Crystal & Space group & System & measured & Theory & Result \\
\hline
CdZn$_2$Se$_2$Te & #156 & - & - & GGA-PBEsol & elastic stiffness c13 35.28 GPa; elastic stiffness c33 97.99 GPa; elastic stiffness c44 18.06 GPa; ν (Hill average) 0.327; v$_L$ (polycrystal) 3.845 km/s; polycrystalline shear wave velocity 1.948 km/s \\
AlB2-type vanadium diboride & - & - & - & GGA-PBEsol & elastic stiffness c13 134.4 GPa; elastic stiffness c33 511.5 GPa; elastic stiffness c44 242.3 GPa; ν (Hill average) 0.168; v$_L$ (polycrystal) 11.05 km/s; polycrystalline shear wave velocity 6.979 km/s \\
HfMoN & #156 & - & - & GGA-PBEsol & elastic stiffness c13 150.1 GPa; elastic stiffness c33 443.1 GPa; elastic stiffness c44 103.7 GPa; direction-averaged Drude plasma frequency 4.579 eV; intraband plasma frequency ω$_p$ (E ∥ ab) 4.465 eV; ω$_p$ ∥ c 4.799 eV \\
D022 InPd$_3$ & - & - & - & GGA-PBEsol & elastic stiffness c13 161.7 GPa; elastic stiffness c33 203.4 GPa; elastic stiffness c44 87.74 GPa; ν (Hill average) 0.362; v$_L$ (polycrystal) 4.595 km/s; polycrystalline shear wave velocity 2.135 km/s \\
magnesium germanium nitride & #166 & (0001) biaxial strain, ε = -1.5% & - & GGA-PBEsol & elastic stiffness c13 62.04 GPa; elastic stiffness c33 467.1 GPa; elastic stiffness c44 136.8 GPa; energy relative to the unstrained structure 7.747 meV/atom; avg. in-plane stress (+ = tension) -8.923 GPa; ν (Hill average) 0.198 \\
GaAl$_2$BN$_4$ & #121 & - & - & GGA-PBEsol & elastic stiffness c13 171.2 GPa; elastic stiffness c33 344.7 GPa; elastic stiffness c44 201.9 GPa; ν (Hill average) 0.238; empirical-model Hv 22.14 GPa; v$_L$ (polycrystal) 10.04 km/s \\
4H-gold & #194 & - & Au (Fm-3m): Poisson's ratio = 0.42, transverse speed of sound = 1.176 km/s (298 K, quasi-isotropic); Au (phase not stated): longitudinal speed of sound = 3.24 km/s (bulk (plate) velocity) & GGA-PBEsol & elastic stiffness c13 143.3 GPa; elastic stiffness c33 226.8 GPa; elastic stiffness c44 20.18 GPa; ν (Hill average) 0.426; v$_L$ (polycrystal) 3.328 km/s; polycrystalline shear wave velocity 1.194 km/s \\
MoSb & P-6m2 & - & - & GGA-PBEsol & elastic stiffness c13 144.2 GPa; elastic stiffness c33 297.4 GPa; elastic stiffness c44 140.4 GPa; ν (Hill average) 0.282; v$_L$ (polycrystal) 5.290 km/s; polycrystalline shear wave velocity 2.914 km/s \\